First-principles data

Crystal & Symmetry & System & Theory & Remark & Result & measured \\
\hline
SrGaAs & P3m1 & - & r2SCAN meta-GGA & - & atomic volume 26.0 Å3/atom & - \\
DyCoSi & Pnma & - & r2SCAN meta-GGA & 4f moments left out & maximum magnetic moment on an individual atom 1.05 μB; μ$_{0M}$ 0.00 T; spin polarization ratio at the Fermi energy (absolute value) 0.00 %; energy gain of the FM state over the most stable alternative spin configuration -35 meV per magnetic atom & - \\
Cu$_3$Si & P6$_3$/mmc & (0001) facet & BEEF-vdW, on RPBE's structures & - & S adsorption energy (BEEF-vdW) -1.16 eV & - \\
chalcopyrite LiInSe2 & I-42d & (110) surface & RPBE & - & RPBE-calculated oxygen adsorption energy ΔE_O* 1.62 eV; RPBE adsorption energy of CO -0.08 eV; O adsorption energy minus CO adsorption energy (RPBE) 1.70 eV & - \\
InAl$_3$P$_4$ & P-43m & - & HSE06 hybrid DFT & - & atomic volume 21.7 Å3/atom & - \\
TmZr3 & P63/mmc & - & r2SCAN meta-GGA & - & atomic volume 24.7 Å3/atom & - \\
ScVO$_3$ & Ibca & gap: HSE06, wavelength: 589, thickness: 500 & an independent-particle absorption spectrum (r2SCAN+U, shifted to HSE06's gap) & - & theoretical absorption onset offset E$_{onset}$ − E$_g$ 0.23 eV; refractive index at a wavelength of 589 nm 2.16; birefringence at 589 nm 0.086 & - \\
La$_3$CuSnS$_7$ & P6$_3$ & - & HSE06 hybrid DFT & - & theoretical E$_{gap}$ 2.87 eV & - \\
CuPt2Se4 & P2/m & - & r2SCAN+rVV10 & - & net magnetization 0.00 μB/atom & - \\
ZrCuSn & Pnma & - & r2SCAN meta-GGA & - & net magnetization 0.00 μB/atom & - \\
In$_4$Se$_3$S$_2$ & C2/m & (201) facet & r2SCAN+rVV10 & perhaps lowered by a distortion & surface energy σ 0.33 J/m^2 & - \\
RaMo3Te3 & P63/m & - & r2SCAN+rVV10 & - & formation energy -0.70 eV atom⁻¹ & - \\
NaCl-type LaSe & - & - & r2SCAN meta-GGA & - & atomic volume 28.4 Å3/atom & volume = 27.82 Å³/atom (diffraction) \\
Cu$_2$SiTeS$_2$ & Cmc2$_1$ & - & derived from HSE06, and from the study of doping limits (r2SCAN, against HSE06's band edges) & - & energy span from the hole-doping limit to the electron-doping limit 1.54 eV & - \\
B33 ZrPt & - & point defect V$_{\mathrm{Zr}}^{0}$, Zr-rich & r2SCAN meta-GGA & - & formation energy E$_f$ 3.98 eV & - \\
Ba$_3$Rh$_4$Sn$_4$ & I-43m & point defect V$_{\mathrm{Sn}}^{0}$ & r2SCAN meta-GGA & - & net magnetic moment of the vacancy supercell relative to the pristine supercell 0.00 μB & - \\
ZnTeO$_4$ & Cmmm & - & r2SCAN meta-GGA & - & rigidity modulus 72 GPa; Young modulus 185 GPa & - \\
La$_{17}$Sn$_6$WO$_{36}$ & P1 & - & HSE06 hybrid DFT & - & theoretical E$_g$^dir 1.90 eV & - \\
CaSc$_2$O$_4$ & Cmcm & - & r2SCAN meta-GGA & - & atomic volume 11.8 Å3/atom & CaSc2O4 (Pnma): volume = 12.20 Å³/atom (diffraction) \\
Y$_3$ScO$_6$ & R-3 & - & an optimally tuned hybrid (PBE-based, with a spin-orbit correction) & - & theoretical optimally tuned hybrid-functional separation between the lowest direct gap and the fundamental gap 0.00 eV & - \\
Zn$_{12}$Ti$_{23}$GeO$_{60}$ & Cm & - & HSE06 hybrid DFT & - & theoretical E$_{gap}$ 4.46 eV & - \\
SrHf$_4$Se$_8$ & R-3m & - & r2SCAN meta-GGA & - & incompressibility 38 GPa & - \\
Hf$_3$V$_2$Ge$_3$ & P6$_3$/mcm & - & r2SCAN meta-GGA & - & maximum magnetic moment on an individual atom 1.36 μB; μ$_{0M}$ 0.00 T; spin polarization ratio at the Fermi energy (absolute value) 0.00 %; energy gain of the FM state over the most stable alternative spin configuration -87 meV per magnetic atom & - \\
CaHg$_3$Te$_4$ & P-43m & - & r2SCAN+rVV10 & - & net magnetization 0.00 μB/atom & - \\